Computed values

| Compound | Symmetry | Case | Theory | Result | experiment |
|---|---|---|---|---|---|
| Sr3Al2N4 | Pnma | - | r²SCAN | E_f -1.2 eV per atom | - |
| Ti₃MoC₄ | No. 166 | - | r²SCAN | ρ 5.88 g/cm^3; decomposition energy (negative if stable) 62 meV per atom; E_coh per atom 7.02 eV per atom; DOS(E_F) 0.24 per eV per atom | - |
| La₃Mn₂N₆ | No. 139 | (001)-oriented surface | r²SCAN | surface energy per unit area 0.8 J m-2 | - |
| Ba₂C₃ | No. 12 | - | r²SCAN | B_0 49 GPa | - |
| ZnFe₂Te₄ | No. 82 | - | r2SCAN+rVV10 | B_0 32 GPa | - |
| LiGa₄GeSb₃ | No. 215 | - | r2SCAN+D4 | rigidity modulus 40 GPa; E 96 GPa | - |
| Mn₃GeC | No. 140 | - | r²SCAN | B_0 142 GPa | - |
| ordered GaAs₀.₈P₀.₂ | No. 4 | - | r2SCAN+rVV10 | E_f -0.4 eV per atom | - |
| Cu₂Cd₂SnSe₅ | No. 5 | treated as non-magnetic | r2SCAN+rVV10 | E_f -0.5 eV per atom | - |
| Mg₂NiSn | No. 194 | - | r²SCAN | atomic volume 18 Å3/atom | - |
| AgTiF₆ | No. 83 | - | r2SCAN+rVV10 | atomic volume 16 Å3/atom | AgTiF6 (P-1): volume 14.10 Å³/atom (diffraction) |
| NaNi₄O₈ | No. 12 | (001)-oriented surface | r²SCAN | surface energy per unit area 0.3 J m-2 | - |